{"compound": "LiCo3Ge2O8", "space_group": "R-3m", "method": "r2SCAN+U", "largest atom-resolved magnetic moment [Bohr magnetons]": 2.78, "magnetisation μ0M [T]": 0.00, "absolute value of the spin polarization at EF [%]": 0.0, "E(lowest non-FM order) − E(FM) [meV per magnetic atom]": -7}
{"compound": "MoTcO5", "space_group": "P4/n", "method": "r2SCAN+U", "largest atom-resolved magnetic moment [Bohr magnetons]": 1.21, "magnetisation μ0M [T]": 0.00, "absolute value of the spin polarization at EF [%]": 0.0, "E(lowest non-FM order) − E(FM) [meV per magnetic atom]": -162}
{"compound": "SrLa4PtSi4", "space_group": "Cmcm", "method": "r2SCAN", "largest atom-resolved magnetic moment [Bohr magnetons]": 0.17, "magnetisation μ0M [T]": 0.00, "absolute value of the spin polarization at EF [%]": 0.0, "E(lowest non-FM order) − E(FM) [meV per magnetic atom]": -9}
{"compound": "CoVF8", "space_group": "C2/c", "method": "r2SCAN+U", "largest atom-resolved magnetic moment [Bohr magnetons]": 3.11, "magnetisation μ0M [T]": 0.00, "E(lowest non-FM order) − E(FM) [meV per magnetic atom]": -106}
{"compound": "Cr3VN4", "space_group": "P-6m2", "method": "PBE", "largest atom-resolved magnetic moment [Bohr magnetons]": 0.14, "magnetisation μ0M [T]": 0.08, "absolute value of the spin polarization at EF [%]": 4, "E(lowest non-FM order) − E(FM) [meV per magnetic atom]": 1}
{"compound": "LaCuO3", "space_group": "Pm-3m", "method": "HSE06", "largest atom-resolved magnetic moment [Bohr magnetons]": 0.98, "magnetisation μ0M [T]": 0.00}
{"compound": "CrNiSb2", "space_group": "P-3m1", "method": "r2SCAN", "largest atom-resolved magnetic moment [Bohr magnetons]": 3.46, "magnetisation μ0M [T]": 0.00, "absolute value of the spin polarization at EF [%]": 0.0, "E(lowest non-FM order) − E(FM) [meV per magnetic atom]": -22}
{"compound": "Ca2FeO3Br", "space_group": "P4/nmm", "method": "r2SCAN", "largest atom-resolved magnetic moment [Bohr magnetons]": 3.60, "magnetisation μ0M [T]": 0.00, "E(lowest non-FM order) − E(FM) [meV per magnetic atom]": -276}
{"compound": "V3BN", "space_group": "Cmcm", "method": "r2SCAN", "largest atom-resolved magnetic moment [Bohr magnetons]": 0.08, "magnetisation μ0M [T]": 0.03, "absolute value of the spin polarization at EF [%]": 1, "E(lowest non-FM order) − E(FM) [meV per magnetic atom]": 0.2}
{"compound": "ZrMnAs", "space_group": "P4/nmm", "method": "r2SCAN", "largest atom-resolved magnetic moment [Bohr magnetons]": 2.63, "magnetisation μ0M [T]": 0.57, "absolute value of the spin polarization at EF [%]": 1, "E(lowest non-FM order) − E(FM) [meV per magnetic atom]": 13.2}
{"compound": "Mo3O8", "space_group": "Cmmm", "method": "r2SCAN+U", "remark": "the magnetic order is undecided", "largest atom-resolved magnetic moment [Bohr magnetons]": 0.74, "magnetisation μ0M [T]": 0.07, "absolute value of the spin polarization at EF [%]": 21, "E(lowest non-FM order) − E(FM) [meV per magnetic atom]": 0.0}
{"compound": "HfTaVO6", "space_group": "P42nm", "method": "PBE", "largest atom-resolved magnetic moment [Bohr magnetons]": 1.48, "magnetisation μ0M [T]": 0.22, "absolute value of the spin polarization at EF [%]": 100, "E(lowest non-FM order) − E(FM) [meV per magnetic atom]": 5}
{"compound": "Cr3VS6", "space_group": "R3", "method": "r2SCAN", "largest atom-resolved magnetic moment [Bohr magnetons]": 2.81, "magnetisation μ0M [T]": 0.74, "E(lowest non-FM order) − E(FM) [meV per magnetic atom]": 13, "measured": "V0.25Cr0.75S1.5 (alloy, R-3): saturation moment per atom 0.092 μB (5 K, SQUID)"}
{"compound": "RbIrTaO6", "space_group": "Imm2", "method": "r2SCAN+rVV10", "largest atom-resolved magnetic moment [Bohr magnetons]": 1.01, "magnetisation μ0M [T]": 0.00, "E(lowest non-FM order) − E(FM) [meV per magnetic atom]": -12}
{"compound": "La2CrMoO6", "space_group": "P21/c", "method": "r2SCAN", "largest atom-resolved magnetic moment [Bohr magnetons]": 2.28, "magnetisation μ0M [T]": 0.00, "E(lowest non-FM order) − E(FM) [meV per magnetic atom]": -107}
{"compound": "TlMoF6", "space_group": "C2/m", "method": "r2SCAN+U", "remark": "the magnetic order is undecided", "largest atom-resolved magnetic moment [Bohr magnetons]": 0.52, "magnetisation μ0M [T]": 0.09, "E(lowest non-FM order) − E(FM) [meV per magnetic atom]": 0.0}
{"compound": "NaCo2TeO6", "space_group": "Fdd2", "method": "r2SCAN+U", "remark": "the magnetic order is undecided", "largest atom-resolved magnetic moment [Bohr magnetons]": 2.60, "magnetisation μ0M [T]": 0.31, "E(lowest non-FM order) − E(FM) [meV per magnetic atom]": 1}
{"compound": "NdFe2SiC", "space_group": "Cmcm", "method": "PBE", "remark": "4f moments left out", "largest atom-resolved magnetic moment [Bohr magnetons]": 0.75, "magnetisation μ0M [T]": 0.00, "absolute value of the spin polarization at EF [%]": 0.0, "E(lowest non-FM order) − E(FM) [meV per magnetic atom]": -7}
{"compound": "Ru2TaSn", "space_group": "I4/mmm", "method": "r2SCAN", "remark": "the magnetic order is undecided", "largest atom-resolved magnetic moment [Bohr magnetons]": 0.58, "magnetisation μ0M [T]": 0.00, "absolute value of the spin polarization at EF [%]": 0.0, "E(lowest non-FM order) − E(FM) [meV per magnetic atom]": -3.2}
{"compound": "TiRuAs", "space_group": "Ima2", "method": "r2SCAN+rVV10", "largest atom-resolved magnetic moment [Bohr magnetons]": 0.47, "magnetisation μ0M [T]": 0.08, "absolute value of the spin polarization at EF [%]": 2, "E(lowest non-FM order) − E(FM) [meV per magnetic atom]": 5}
{"compound": "Pu3Ru", "space_group": "Pnma", "method": "PBE", "largest atom-resolved magnetic moment [Bohr magnetons]": 4.92, "magnetisation μ0M [T]": 1.96, "absolute value of the spin polarization at EF [%]": 83, "E(lowest non-FM order) − E(FM) [meV per magnetic atom]": 1}
{"compound": "Sc2NiAs", "space_group": "P21/m", "method": "r2SCAN", "largest atom-resolved magnetic moment [Bohr magnetons]": 0.10, "magnetisation μ0M [T]": 0.07, "absolute value of the spin polarization at EF [%]": 4, "E(lowest non-FM order) − E(FM) [meV per magnetic atom]": 2}
{"compound": "Li3U3P4", "space_group": "I-43d", "method": "PBE", "largest atom-resolved magnetic moment [Bohr magnetons]": 2.30, "magnetisation μ0M [T]": 0.59, "absolute value of the spin polarization at EF [%]": 85, "E(lowest non-FM order) − E(FM) [meV per magnetic atom]": 52.7}
{"compound": "AgMoCl6", "space_group": "C2", "method": "r2SCAN+U+rVV10", "largest atom-resolved magnetic moment [Bohr magnetons]": 1.38, "magnetisation μ0M [T]": 0.06, "E(lowest non-FM order) − E(FM) [meV per magnetic atom]": 9}